DFT (PBEsol) gives rock-salt NaBr (space group No. 225) (remark: without LO-TO splitting) a highest zone-center phonon of 138 cm⁻¹. Measurements on NaBr (Fm-3m) find a highest zone-centre phonon of 135 cm⁻¹ (film, far-infrared transmission).

MACE-MPA-0 (machine-learned potential) predicts that Zr2VN3 (space group P-3m1) (remark: without LO-TO splitting) has a highest zone-center phonon of 471 cm⁻¹.

PET-OMat-S (machine-learned potential) predicts that TiNbCu2 (space group No. 47) (remark: without LO-TO splitting) has a highest zone-center phonon of 256 cm⁻¹.

vdW-DF2 predicts that NaNGeO (space group No. 160) (remark: without LO-TO splitting) has a highest zone-center phonon of 902 cm⁻¹.

PET-OMAD-S (machine-learned potential) predicts that zircon-type LuVO4 (space group I41/amd) (remark: without LO-TO splitting) has a highest zone-center phonon of 853 cm⁻¹. In experiments on it, the highest zone-centre phonon is 901 cm⁻¹ (Raman).

EAM (force field) predicts that CoCuAl3 (space group No. 156) (remark: without LO-TO splitting) has a highest zone-center phonon of 320 cm⁻¹.

DFT (PBEsol) gives fluorite CdF2 (space group No. 225) (remark: without LO-TO splitting) a highest zone-center phonon of 304 cm⁻¹. Experiment gives it a highest zone-centre phonon of 315 cm⁻¹ (300 K, Raman scattering).

DFT (PBEsol) gives L10 AuCu (space group No. 123) (remark: without LO-TO splitting) a highest zone-center phonon of 204 cm⁻¹.